DFT results

r²SCAN run on In(HCO2)2(OH) (I-42d) finished: net magnetic moment = 0.00 μB/atom
r²SCAN run on Ba2LuTaO6 (Fm-3m), neutral O vacancy finished: change of the net moment by a vacancy = 0.00 μB
r2SCAN+rVV10 run on TiSnO4 (Cmmm) finished: formation energy = -2.64 eV/atom
PBE run on (110) NiBe3 surface (Pm-3m), spin-paired calculation finished: surface energy = 2.39 J/m2
r2SCAN+rVV10 run on AgZn2GaSe4 (I-42m) finished: volume = 23.4 Å³/atom
r²SCAN run on ScAlTeO6 (P312) finished: formation energy = -2.51 eV/atom
r2SCAN+rVV10 run on TiGeSi2O8 (P-4m2) finished: energy above competing phases = 272 meV/atom
r2SCAN+rVV10 run on scheelite-type LiBiF4 finished: volume = 12.8 Å³/atom; vs experiment: volume = 13.25 Å³/atom (diffraction)
r2SCAN+rVV10 run on monoclinic GaTe (C2/m) finished: formation energy = -0.42 eV/atom; vs experiment: formation enthalpy = -78.8 kJ/mol, or -0.40835 eV/atom (298 K, calorimetry)
r²SCAN run on Na3Zn2SbO6 (C2/m) finished: density = 5.21 g/cm³, energy above competing phases = -14 meV/atom, cohesive energy = 3.93 eV/atom
PBE run on Y2PdCu (Fm-3m), (331) surface finished: surface energy = 1.10 J/m2
PBEsol run on Si: silicon with 1 Pt and 3 H added, in charge state +1, structure 6b11bf finished: energy from the start = -0.54 eV